Simulation summary

In experiments on Fe1 Li1 P1 (P4/nmm), a = 3.698 Å (tetragonal 111-type, 300 K, powder XRD).
Task: estimate the r2SCAN result for Fe1 Li1 P1 [P4/nmm, #129].
Answer: unit-cell parameter a 3.672 Å and unit cell dimension c 5.842 Å

Task: estimate the PBEsol result for ordered BeTe0.75Se0.25 [P-43m, #215].
Answer: εs 8.5

Q: What does LDA give for the point defect N_C in C1 Ge2 Si3 [I-4m2, #119] (1 in 5)?
A: The unit-cell parameter a is 3.637 Å, the unit cell dimension c is 15.31 Å, the mean dopant–neighbour distance over the 4 closest atoms is 2.109 Å and the volume change per atom is 0.633 %.

Q: What does PBE give for the (111) surface of vacancy-ordered double perovskite Cs2SnBr6 (18.7 Å film)?
A: The valence band maximum below the vacuum level is 6.22 eV.